r²SCAN predicts that the Th-Pd-Au compound ThPd₃Au₄ in P4mm, No. 99 has a density of 15.29 g/cm3, an energy above the convex hull of competing phases of 53 meV/atom, an E_coh per atom of 4.47 eV atom⁻¹ and a total DOS at the Fermi energy of 0.21 per eV per atom.
a hybrid's calculation of manganese's light (HSE06 ΔSCF on r2SCAN+U's structure, scaled to measurement) gives Mg2CdF6 in Pbcn (ion: Mn2+) a Mn²⁺ photoluminescence (PL) energy of 2.26 eV.
DD-RSH-CAM with spin-orbit coupling predicts that MgIn₂Se₄ (magnesium indium selenide) in Imma, No. 74 has a calculated band-gap energy of 1.16 eV.
r²SCAN predicts that the (0001) surface of Zr12Au4C9Sb6 in P-31m has a r²SCAN ΔE_ads(F) of 0.52 eV.